How well do first-principles methods describe C3H4N4 (P-1)?

Volume. Calculations give 9.04 Å³/atom with r²SCAN+rVV10. Experiment gives 9.85 Å³/atom (295 K, diffraction).